Calculated properties

MACE-MPA-0 (machine-learned potential) predicts that Cr2 Nb1 Si6 in C222 has a shear modulus (VRH average) of 143.0 GPa, a Hill-averaged Young's modulus of 349.2 GPa, a Poisson's ratio from the Hill-averaged bulk and shear moduli of 0.221, a polycrystalline longitudinal sound velocity of 8.759 km s⁻¹, a transverse elastic wave velocity in the polycrystal of 5.241 km s⁻¹ and an elastic-constant Debye temperature T<sub>D</sub> of 735.3 K.
SevenNet-l3i5 (machine-learned potential) gives Ba3 O9 Ta1 Ti2 in P4/mmm a shear modulus (VRH average) of 85.09 GPa, a Hill-averaged Young's modulus of 211.7 GPa, a stiffness matrix element C11 of 278.7 GPa, a stiffness matrix element C12 of 99.32 GPa, a stiffness matrix element C13 of 82.97 GPa and a stiffness matrix element C33 of 183.0 GPa.
PET-OMAD-S (machine-learned potential) gives hcp palladium a shear modulus (VRH average) of 34.23 GPa, a Hill-averaged Young's modulus of 97.04 GPa, a stiffness matrix element C11 of 254.2 GPa, a stiffness matrix element C12 of 202.7 GPa, a stiffness matrix element C13 of 141.1 GPa and a stiffness matrix element C33 of 285.2 GPa. Experimentally, Pd (Fm-3m) has a shear modulus of 48.1 GPa (293 K). Experimentally, Pd (fcc, Fm-3m) has a Young's modulus of 123 GPa.
r²SCAN gives Al1 N4 Sc1 Y2 in P2/m a shear modulus (VRH average) of 115.6 GPa, a Hill-averaged Young's modulus of 288.3 GPa, a Poisson's ratio from the Hill-averaged bulk and shear moduli of 0.246, a polycrystalline longitudinal sound velocity of 8.162 km s⁻¹ and a transverse elastic wave velocity in the polycrystal of 4.734 km s⁻¹.
MACE-MPA-0 (machine-learned potential) gives In3AlN4 in R-3m a shear modulus (VRH average) of 98.76 GPa, a Hill-averaged Young's modulus of 252.6 GPa, a stiffness matrix element C11 of 324.9 GPa, a stiffness matrix element C12 of 143.7 GPa, a stiffness matrix element C13 of 101.3 GPa and a stiffness matrix element C33 of 369.0 GPa.
PET-OMAD-S (machine-learned potential) gives Ge4 S3 Te1 in R-3m a shear modulus (VRH average) of 35.41 GPa, a Hill-averaged Young's modulus of 89.92 GPa, a stiffness matrix element C11 of 109.8 GPa, a stiffness matrix element C12 of 34.06 GPa, a stiffness matrix element C13 of 51.89 GPa and a stiffness matrix element C33 of 90.02 GPa.
MACE-MPA-0 (machine-learned potential) predicts that Ba1 C2 Ca1 O6 in R-3m has a shear modulus (VRH average) of 20.23 GPa, a Hill-averaged Young's modulus of 54.12 GPa, a stiffness matrix element C11 of 122.3 GPa, a stiffness matrix element C12 of 50.12 GPa, a stiffness matrix element C13 of 32.36 GPa and a stiffness matrix element C33 of 62.20 GPa.
GGA-PBEsol gives zirconium silicon telluride (ZrSiTe) in P4/nmm a shear modulus (VRH average) of 55.40 GPa, a Hill-averaged Young's modulus of 133.1 GPa, a stiffness matrix element C11 of 200.7 GPa, a stiffness matrix element C12 of 54.09 GPa, a stiffness matrix element C13 of 58.30 GPa and a stiffness matrix element C33 of 59.22 GPa.
PET-OMAD-S+D3(BJ) (machine-learned potential) predicts that tetragonal sodium tantalate in P4/mbm has a shear modulus (VRH average) of 112.5 GPa, a Hill-averaged Young's modulus of 269.6 GPa, a stiffness matrix element C11 of 235.4 GPa, a stiffness matrix element C12 of 83.59 GPa, a stiffness matrix element C13 of 64.34 GPa and a stiffness matrix element C33 of 498.6 GPa.
MACE-MPA-0 (machine-learned potential) predicts that Au3 Cu3 Sn2 in P-6m2 has a shear modulus (VRH average) of 9.55 GPa, a Hill-averaged Young's modulus of 27.67 GPa, a stiffness matrix element C11 of 86.65 GPa, a stiffness matrix element C12 of 83.04 GPa, a stiffness matrix element C13 of 89.44 GPa and a stiffness matrix element C33 of 139.8 GPa.
MACE-MPA-0 (machine-learned potential) predicts that Ba2NbSnO6 in P4/mmm has a shear modulus (VRH average) of 74.51 GPa, a Hill-averaged Young's modulus of 181.9 GPa, a Poisson's ratio from the Hill-averaged bulk and shear moduli of 0.221, a polycrystalline longitudinal sound velocity of 5.635 km s⁻¹, a transverse elastic wave velocity in the polycrystal of 3.374 km s⁻¹ and an elastic-constant Debye temperature T<sub>D</sub> of 453.0 K.
PET-OMat-S (machine-learned potential) predicts that Fe1 Ru2 Ta1 in Fm-3m has a shear modulus (VRH average) of 87.78 GPa, a Hill-averaged Young's modulus of 233.2 GPa, a stiffness matrix element C11 of 315.9 GPa, a stiffness matrix element C12 of 181.6 GPa, a stiffness matrix element C44 of 105.0 GPa and a Poisson's ratio from the Hill-averaged bulk and shear moduli of 0.328.
WC gives Cu in Fm-3m (remark: doubtful) a shear modulus (VRH average) of 59.85 GPa, a Hill-averaged Young's modulus of 161.7 GPa, a stiffness matrix element C11 of 222.1 GPa, a stiffness matrix element C12 of 160.4 GPa, a stiffness matrix element C44 of 93.06 GPa and a Poisson's ratio from the Hill-averaged bulk and shear moduli of 0.351. In experiments on it, the shear modulus is 48.3 GPa (293 K, 99.9% purity), the Young's modulus is 120 GPa (293 K, soft), the C11 is 170 GPa (fcc), the C12 is 121 GPa (fcc, single crystal), the C44 is 75.6 GPa (fcc, single crystal, 298 K) and the Poisson's ratio is 0.35 (fcc).
GGA-PBE gives strontium titanate (SrTiO<sub>3</sub>) in R3m a shear modulus (VRH average) of 56.17 GPa, a Hill-averaged Young's modulus of 147.3 GPa, an energy relative to the Pm-3m phase of -1.32 meV atom⁻¹, a Poisson's ratio from the Hill-averaged bulk and shear moduli of 0.311 and a polycrystalline longitudinal sound velocity of 6.438 km s⁻¹. Experiment gives SrTiO3 (Pm-3m) a Young's modulus of 285 GPa and a Poisson's ratio of 0.24. Experiment gives SrTiO3 (perovskite, Pm-3m) a shear modulus of 116.78 GPa (298 K, Hill average of single-crystal elastic constants, ultrasonic pulse) and a longitudinal speed of sound of 8.029 km/s (298 K, Hill average of single-crystal elastic constants, ultrasonic pulse).
MACE-MPA-0 (machine-learned potential) predicts that Ru2 Si2 Sr1 Zr1 in P4mm has a shear modulus (VRH average) of 46.12 GPa, a Hill-averaged Young's modulus of 118.7 GPa, a stiffness matrix element C11 of 179.0 GPa, a stiffness matrix element C12 of 78.84 GPa, a stiffness matrix element C13 of 64.98 GPa and a stiffness matrix element C33 of 102.2 GPa.
GGA-PBE gives rock-salt rubidium chloride a shear modulus (VRH average) of 7.66 GPa, a Hill-averaged Young's modulus of 19.49 GPa, a stiffness matrix element C11 of 31.74 GPa, a stiffness matrix element C12 of 5.44 GPa and a stiffness matrix element C44 of 5.25 GPa. Measurements on it find a shear modulus of 7.73 GPa (rock salt, 300 K, Hill average from single-crystal stiffnesses, ultrasonic pulse), a Young's modulus of 21 GPa (cubic, polycrystal, 293 K), a C11 of 36.4 GPa (rocksalt), a C12 of 6.3 GPa (295 K) and a C44 of 4.75 GPa (B1, single crystal, 298 K, adiabatic).